First-principles data

crystal & symmetry & measured & theory & mean atomic volume [Å³/atom] \\
\hline
PdInSn$_2$ & P4/mmm, #123 & - & r²SCAN+rVV10 & 22.0 \\
SrCaSi & Pnma, #62 & volume = 30.63 Å³/atom (diffraction) & r²SCAN & 30.2 \\
InGaF6 & R-3 & - & r²SCAN+U & 13.0 \\
BaZn(BO$_3$)F & P$\bar{6}$, #174 & volume = 13.59 Å³/atom (diffraction) & r²SCAN+rVV10 & 13.4 \\
Sr2Ta5O9 & P4/mmm & - & r²SCAN & 12.9 \\
Mg$_2$CdSe$_3$ & Cc, #9 & - & r²SCAN+rVV10 & 26.8 \\
double perovskite strontium nickel molybdate & I4/m, #87 & volume = 12.16 Å³/atom (diffraction) & r²SCAN+U & 12.2 \\
LiAg$_6$F$_{12}$ & R$\bar{3}$, #148 & - & r²SCAN & 13.9 \\
Tl$_2$SnTe$_5$ & I4/mcm, #140 & - & r²SCAN+rVV10 & 33.4 \\
TiMoNi$_6$ & Pmm2, #25 & - & r²SCAN & 11.5 \\
tin diselenide & P2$_1$/c, #14 & SnSe2 (P-3m1): volume = 25.64 Å³/atom (diffraction) & r²SCAN+rVV10 & 33.3 \\
cubic spinel zinc thioaluminate & - & volume = 17.88 Å³/atom (diffraction) & r²SCAN+rVV10 & 17.8 \\